Computed values

We ran GGA-PBE on ScGaN2 (space group P-4m2) (constrained to the GaAlN2 lattice) and found that its theoretical band gap is 2.52 eV.
We ran HSE06@PBE on GeSiO4 (space group P321) and found that its theoretical band gap is 5.56 eV.
We ran GGA-PBEsol on ThGeO4 (space group I41/amd) (-2% uniaxial strain along [100]) and found that its theoretical band gap is 3.77 eV.
When WSTe (space group R3m) (biaxially strained by +1% in the (0001) plane) is calculated with HSE06@PBE, the theoretical band gap is 0.85 eV.
When naquite (iron monosilicide) (biaxially strained by -0.5% in the (111) plane) is calculated with GGA-PBE (remark: doubtful: the gap is so narrow that the bands may be crossed or inverted), the theoretical band gap is 0.13 eV. Experimentally, unstrained FeSi (B20, P213) has a band gap of 0.05 eV (at low temperature, approximate).
We ran HSE06@PBE on ZnCdS2 (space group Pmc21) and found that its theoretical band gap is 2.44 eV.
When copper monoxide (space group P42/mmc) (biaxially strained by -2.25% in the (001) plane) is calculated with GGA-PBEsol, the theoretical band gap is 0.00 eV.
We ran GGA-PBEsol on MoTaN2 (space group P-3m1) and found that its theoretical band gap is 0.00 eV.
When Zn3MgTe4 (space group I-42m) (+1.6% strain along [110], no Poisson relaxation) is calculated with HSE06@PBE, the theoretical band gap is 2.20 eV. Experiment gives unstrained Zn3MgTe4 (alloy, F-43m) a band gap of 2.4 eV (UV-vis-NIR transmittance).
We ran DFT-LDA on Al5In2 (space group C2/m) (biaxially strained by -1% in the (100) plane) and found that its theoretical band gap is 0.00 eV.
When Ti2NiMgO6 (space group R3) (biaxially strained by -1% in the (0001) plane) is calculated with PBEsol+U, the theoretical band gap is 3.24 eV.
We ran GLLB-SC on aluminum orthotantalate (space group Cmmm) (biaxially strained by +1% in the (100) plane) and found that its theoretical band gap is 4.21 eV.
We ran HSE06@PBE on strontium metaniobate (space group P4/mmm) (biaxially strained by +0.75% in the (001) plane) and found that its theoretical band gap is 3.43 eV. When unstrained SrNb2O6 (P21/c) is measured, the band gap is 4.18 eV (powder, UV-vis diffuse reflectance absorption edge).
We ran revPBE on CuAu2Ni (space group C2/m) (at 3 GPa) and found that its theoretical band gap is 0.00 eV.
When Bi2AlGa (space group P-4m2) (+1% [001] uniaxial strain) is calculated with HSE, the theoretical band gap is 0.00 eV.
We ran GGA-PBE on thortveitite-type dizinc pyrophosphate and found that its theoretical band gap is 3.65 eV.
We ran HSE06@PBE on AlInGa6N8 (space group P-42m) (biaxially strained by -1% in the (001) plane) and found that its theoretical band gap is 2.80 eV.
When Sc2InN3 (space group I4/mmm) (-0.75% uniaxial strain along [110]) is calculated with GGA-PBEsol, the theoretical band gap is 0.44 eV.
We ran r²SCAN on TiWNi2Si4 (space group P2/m) and found that its theoretical band gap is 0.00 eV.
We ran HSE06@PBE on Al2AsSb (space group P3m1) (-2% biaxial strain in the (0001) plane) and found that its theoretical band gap is 1.06 eV.
We ran HSE06@PBE on monoclinic hafnium dioxide and found that its theoretical band gap is 5.88 eV. In experiments on it, the band gap is 5.8 eV (monoclinic).
We ran LDA+SOC on InAlAs2 (space group P-3m1) and found that its theoretical band gap is 0.00 eV.
When BC2N (space group P2221) (at 6 GPa) is calculated with HSE06@PBE, the theoretical band gap is 3.38 eV. As measured, BC2N (phase not stated) at ambient pressure has a band gap of 2.0 eV.
When AlB2-type ZrB2 (space group P6/mmm) (-3.6% biaxial strain in the (0001) plane) is calculated with GGA-PBEsol, the theoretical band gap is 0.00 eV.